According to r2SCAN, NaMgVO4 (space group Pnma, no. 62) has a total magnetic moment per atom of 0.0 μ_B/atom.
At the PBE level, TiN on a 1.8 nm/0.5 nm HfO2/SiO2 gate dielectric (3 O-plane N, 4 contact-plane Re) shows a W_sep of 6.19 J/m^2.
According to r2SCAN+rVV10, CaPt2Ge2 (space group P4/nmm, no. 129) has a computed energy band gap of 0.0 eV.
According to VASP (r2SCAN), silicon containing 1×10¹³ arsenic atoms/cm³ and strained by −0.3% has a BE of 39.6 meV, a root mean square (RMS) radius of 2.87 nm and a temperature of free-carrier freeze-out of 40.8 K.
According to r2SCAN, pyrochlore Y2Ti2O7 (space group Fd-3m, no. 227) has a computed minimum direct energy gap of 3.30 eV.
At the HSE06 level, Cs2Cu(SH)S (space group C2/m, no. 12) shows a computed energy band gap of 2.5 eV.
According to HSE06, LaTh3N5 (space group P3m1, no. 156) has a computed energy band gap of 1.9 eV.
At the r2SCAN level, Zn3In2S6 (space group P3m1, no. 156) shows an average volume per atom of 22 A^3/atom. As measured, it has a volume of 22.29 Å³/atom (diffraction).
At the r2SCAN level, MgPdPt (space group Pnma, no. 62) shows an average volume per atom of 15 A^3/atom.
According to r2SCAN+rVV10, K2SiAs2 (space group Ibam, no. 72) has a formation energy of -0.6 eV/atom.
At the r2SCAN level, La7Ni9 (space group Pm-3m, no. 221) shows a formation energy of -0.1 eV/atom.
At the golden rule with model ε(q) on k·p from HSE with spin-orbit coupling, exact exchange interpolated by composition level, GaIn3As3P at −1.15% strain shows a common logarithm of the Auger coefficient for the direct ehh process of -28.25 cm⁶/s.